Simulation summary

Q: What does the study of adsorption in HSE06 (starting from r2SCAN's structures) give for the tetragonal Pt2Si (1 0 1) surface (space group I4/mmm, #139)?
A: The adsorption energy of H by HSE06 is 0.03 eV, the adsorption energy of S by HSE06 is -0.31 eV and the adsorption energy of H less that of S by HSE06 is 0.33 eV.

Task: estimate the band alignment (HSE06, as a correction to r2SCAN+rVV10) result for the (-211) surface of Ca4MgSn5F30 (space group P-1) (against: CdTe).
Answer: barrier for electrons from CdTe by HSE06 at the most stable face 0.39 eV, barrier for holes from CdTe by HSE06 at the most stable face 5.71 eV and limiting barrier from CdTe by HSE06 0.39 eV

Task: estimate the r2SCAN+rVV10 result for orthorhombic Cu2MgSiTe4 (space group Pmn21, #31).
Answer: density 5.22 g/cm³, energy above competing phases 27 meV/atom and cohesive energy 3.43 eV/atom

Q: What does HSE06 give for monoclinic NaGdPd14S16 (space group C2, #5)?
A: The computed band gap is 0.3 eV.

Q: What does r²SCAN give for scheelite HfGeO4?
A: The density is 8.44 g/cm³, the energy above competing phases is -18 meV/atom and the cohesive energy is 6.43 eV/atom.

Task: estimate the HSE06 result for Al4As2Se3 (space group Imm2).
Answer: computed band gap 2.1 eV

Task: estimate the the study of adsorption in HSE06+D4 (starting from r2SCAN's structures) result for the monoclinic Li9Ti20N30 (0 1 0) surface (space group C2/m, #12).
Answer: adsorption energy of Cl by HSE06+D4 -3.16 eV

Task: estimate the r²SCAN result for FeAlCrO4 (space group P4122).
Answer: computed band gap 0.6 eV

Q: What does r²SCAN give for tetragonal Ba4W3TeO16 (space group P-4, #81)?
A: The bulk modulus is 63 GPa.

Q: What does LDA give for the cubic LaPd3S4 (1 1 1) surface (space group Pm-3n, #223)?
A: The surface energy is 1.1 J/m².

Q: What does rev-vdW-DF2 give for the tetragonal BiSc4Se3 (0 0 1) surface (space group P4/nmm, #129)?
A: The work function is 4.2 eV.

Task: estimate the r2SCAN+rVV10 result for Cs2SiAs2 (space group Ibam).
Answer: volume 35 Å³ per atom
Experimentally, it has a volume of 35.06 Å³/atom (diffraction).

Q: What does an optimally tuned hybrid with spin-orbit coupling give for cubic CaCdO2 (space group Fd-3m, #227)?
A: The computed band gap is 4.0 eV.
In experiments on Cd0.5Ca0.5O (alloy, Fm-3m), the optical gap is 2.83 eV.

Task: estimate the r2SCANh result for triclinic TlSb31O48 (space group P1, #1).
Answer: computed band gap 2.0 eV

Task: estimate the r2SCAN+rVV10 result for monoclinic KYHfTiO6 (space group P21/c, #14).
Answer: formation energy -3.5 eV per atom

Task: estimate the r²SCAN result for Zr4SnB2N2 (space group P-6m2).
Answer: volume 14 Å³ per atom

Task: estimate the HSE06 result for AlSi3C3N (space group Pmn21).
Answer: computed least direct gap 2.29 eV

Task: estimate the HSE06+D3 result for orthorhombic InNHCl (space group Pmn21, #31).
Answer: formation energy -0.6 eV per atom

Q: What does r2SCAN+rVV10 give for hexagonal LuYO3 (space group P63/mmc, #194)?
A: The elongation of the equilibrium shape is 1.4, the flatness of the equilibrium shape is 1, the share of the equilibrium shape on its main form of face is 50 %, the mean surface energy of the equilibrium shape is 1.44 J/m², the formation energy of a 5 nm particle is -3.673 eV per atom and the sphericity of the equilibrium shape is 0.93.

Q: What does HSE06 give for tetragonal Rb6Al3H4F11 (space group P4/mmm, #123)?
A: The computed least direct gap is 3.89 eV and the computed band gap with spin-orbit coupling is 3.89 eV.

Task: estimate the r²SCAN result for the hexagonal Re3B4 (10-10) surface (space group P63/mmc, #194).
Answer: surface energy 2.5 J/m²

Task: estimate the r²SCAN result for tetragonal KNaLa2V2O8 (space group P4mm, #99).
Answer: shear modulus 44 GPa and Young's modulus 112 GPa

Task: estimate the r2SCAN+rVV10 result for rhombohedral Ca19Pb3HgSn6As8Se16 (space group R-3m, #166).
Answer: net magnetic moment 0.0 μB per atom

Task: estimate the r²SCAN result for perovskite CdHfO3.
Answer: volume 12 Å³ per atom

Task: estimate the r²SCAN result for tetragonal MgGa2SiP4 (space group I-42m, #121).
Answer: net magnetic moment 0.0 μB per atom

Q: What does r²SCAN give for Re5B6 (space group P63/mmc)?
A: The net magnetic moment is 0.0 μB per atom.

Task: estimate the r2SCAN+D4 result for monoclinic Sc4Hf3S12 (space group C2/m, #12).
Answer: net magnetic moment 0.0 μB per atom

Q: What does r²SCAN give for TlLu7Ge4O20 (space group Pc)?
A: The shear modulus is 48 GPa and the Young's modulus is 125 GPa.

Q: What does HSE06 give for tetragonal NdGaCl4 (space group I41/amd, #141) (remark: 4f levels left out)?
A: The computed least direct gap is 4.07 eV.

Q: What does r²SCAN give for the rhombohedral Ba9Pd6O2 (3-1-21) surface (space group R-3, #148)?
A: The surface energy is 0.5 J/m².

Q: What does r²SCAN give for Ni4Cd2Ga3 (space group I4/mmm)?
A: The volume is 14 Å³ per atom.

Q: What does r²SCAN give for monoclinic Cs11Sb3O13 (space group Pm, #6)?
A: The formation energy is -1.6 eV per atom.